At the PBE0 level, defect chalcopyrite HgGa2S4 in I-4 shows a computed energy gap of 3.33 eV. In the lab, it shows a band gap of 2.84 eV (300 K, same data interpreted as direct gap, unpolarized, optical measurements). At the r2SCANh level, B1 manganese monoxide shows a computed energy gap of 2.73 eV. Experimentally, it has a band gap of 4.13 eV (powder, UV-vis spectroscopy). At the PBEsol level, Na2Be4(B2O5)(BO3)2 in P1 shows a computed energy gap of 4.95 eV. According to vdW-DF2, Cu1 Ge1 La3 Se7 in P6$_{3}$ has a computed energy gap of 0.94 eV. When it is measured, the band gap is 2.0 eV (hexagonal, approximate value).